{"compound": "Lu₂OsIr₃B₄", "space_group": "C2, no. 5", "method": "r2SCAN", "magnetization M [μ_B/atom]": 0.00}
{"compound": "HgZr₂O₄F₂", "space_group": "C2/m, no. 12", "method": "r2SCANh", "formation energy per atom [eV per atom]": -3.09}
{"compound": "MnCrO(AsO₄)", "space_group": "C2/c, no. 15", "method": "r2SCAN", "cell volume per atom [Å³ per atom]": 11.8}
{"compound": "Gd₂NiZn₃", "space_group": "Pmc2₁, no. 26", "method": "PBE", "magnetization M [μ_B/atom]": 0.00}
{"compound": "Rb₂KCuF₆", "space_group": "Fm3̄m, no. 225", "method": "r2SCAN", "ρ [g/cc]": 3.84, "energy relative to the most stable decomposition products [meV atom⁻¹]": -36, "cohesive energy [eV per atom]": 3.73}
{"compound": "AgSeS₂", "space_group": "C2, no. 5", "method": "PBE", "cell volume per atom [Å³ per atom]": 24.4}
{"compound": "paraelectric Sn₂P₂S₆", "method": "r2SCAN+rVV10", "calculated minimum direct energy gap [eV]": 2.26}
{"compound": "Ba2EuCu3O7", "space_group": "Pmmm", "method": "r2SCAN", "cell volume per atom [Å³ per atom]": 13.4}
{"compound": "VCr₄GaSi₂", "space_group": "I4/mcm, no. 140", "method": "r2SCAN", "ρ [g/cc]": 5.95, "energy relative to the most stable decomposition products [meV atom⁻¹]": 57, "cohesive energy [eV per atom]": 4.06, "electronic DOS g(E_F) [per eV per atom]": 0.59}
{"compound": "NaLiB₂O₄", "space_group": "P2₁/c, no. 14", "method": "r2SCAN", "ρ [g/cc]": 2.45, "energy relative to the most stable decomposition products [meV atom⁻¹]": 29, "cohesive energy [eV per atom]": 5.77}
{"compound": "CoV₂O₆", "space_group": "I4/mmm, no. 139", "method": "r2SCAN+U", "cell volume per atom [Å³ per atom]": 27.1, "lab value": "CoV2O6 (C2): volume 11.12 Å³/atom (diffraction)"}
{"compound": "MgSnO₃", "space_group": "R32, no. 155", "method": "r2SCANh", "calculated E_g [eV]": 4.04, "lab value": "MgSnO3 (phase not stated): optical gap 3.38 eV (film, direct allowed, spray-deposited from 1:1 Mg:Sn solution, annealed at 500 C, Tauc plot)"}
{"compound": "Lu₃Rh₂In₃Sn", "space_group": "P6̄, no. 174", "method": "PBE", "formation energy per atom [eV per atom]": -0.67}
{"compound": "HfMnH₇", "space_group": "R3m, no. 160", "method": "PBE", "ρ [g/cc]": 6.41, "energy relative to the most stable decomposition products [meV atom⁻¹]": 9, "cohesive energy [eV per atom]": 3.07}
{"compound": "Rb₄CdI₆", "space_group": "Im3̄m, no. 229", "method": "r2SCAN+rVV10", "cell volume per atom [Å³ per atom]": 48.5}
{"compound": "MnGeN₂", "space_group": "P4̄m2, no. 115", "method": "PBEsol, harmonic", "lowest Γ-point optical phonon frequency (PBEsol, negative if imaginary) [cm^-1]": 172, "PBEsol maximum zone-center phonon frequency without the nonanalytic term [cm^-1]": 654, "minimum phonon wavenumber over wave vectors that double the unit cell (DFT-PBEsol, negative when imaginary) [cm^-1]": 43, "largest imaginary phonon frequency from PBEsol (shown as negative, 0 if none) [cm^-1]": 0, "PBEsol highest phonon frequency ω_max [cm^-1]": 714, "PBEsol mean phonon frequency ⟨ω⟩ [cm^-1]": 396}
{"compound": "Ba3Lu2O5Cl2", "space_group": "I4/mmm", "method": "HSE06", "calculated minimum direct energy gap [eV]": 5.14}
{"compound": "Ni2Ta6C3S6", "space_group": "P-3m1", "system": "compare: mixture", "method": "PBEsol", "V_0 (PBEsol) [Å³ per atom]": 14.36, "formation energy calculated with the PBEsol functional [eV per atom]": -0.901}
{"compound": "KGdPt5Cd2", "space_group": "R-3m", "method": "r2SCAN", "formation energy per atom [eV per atom]": -0.65}
{"compound": "MgFeGe", "space_group": "P4/nmm, no. 129", "method": "r2SCAN+rVV10", "cell volume per atom [Å³ per atom]": 15.9}
{"compound": "Ba2CoTcO6", "space_group": "Fm-3m", "method": "r2SCAN+U", "maximum local magnetic moment [μB]": 2.62, "magnetic polarization J [T]": 0.00, "min(E_non-FM) − E_FM [meV per magnetic atom]": -1}
{"compound": "Fe₂Sc₃Al₃O₁₂", "space_group": "Ia3̄d, no. 230", "method": "r2SCAN+U", "K_0 [GPa]": 186}
{"compound": "Li2SiN2", "space_group": "Ibam", "method": "HSE06", "cell volume per atom [Å³ per atom]": 9.6}
{"compound": "SrMg₂Br₆", "space_group": "C2/m, no. 12", "method": "HSE06+D3", "magnetization M [μ_B/atom]": 0.00}
{"compound": "LiBF₄", "space_group": "Cmcm, no. 63", "method": "HSE06", "calculated minimum direct energy gap [eV]": 11.08, "ρ [g/cc]": 2.43, "energy relative to the most stable decomposition products [meV atom⁻¹]": 19, "lab value": "LiBF4 (P3121): density 1.967 g/cm³"}
{"compound": "NaLiBe₂N₂", "space_group": "Aea2, no. 41", "method": "r2SCAN", "ρ [g/cc]": 1.94, "energy relative to the most stable decomposition products [meV atom⁻¹]": 23, "cohesive energy [eV per atom]": 4.15}
{"compound": "Cs₂AuAs", "space_group": "Cmcm, no. 63", "method": "HSE06", "calculated minimum direct energy gap [eV]": 1.50}
{"compound": "BaMnP₂", "space_group": "P2₁/m, no. 11", "method": "r2SCAN", "cell volume per atom [Å³ per atom]": 23.4}
{"compound": "Li₂Mn₃F₁₂", "space_group": "R3̄, no. 148", "method": "r2SCAN+U", "ρ [g/cc]": 3.68, "energy relative to the most stable decomposition products [meV atom⁻¹]": 24}
{"compound": "La₃Au₃PbSn₂", "space_group": "P6₃mc, no. 186", "method": "r2SCAN", "ρ [g/cc]": 9.58, "energy relative to the most stable decomposition products [meV atom⁻¹]": 17, "cohesive energy [eV per atom]": 4.40, "electronic DOS g(E_F) [per eV per atom]": 0.08}
{"compound": "FeS₂O₆F₂", "space_group": "P1̄, no. 2", "method": "r2SCAN+U", "cell volume per atom [Å³ per atom]": 14.0}
{"compound": "MgGaSe₂Br", "space_group": "I4̄2d, no. 122", "method": "HSE06", "calculated E_g [eV]": 2.73}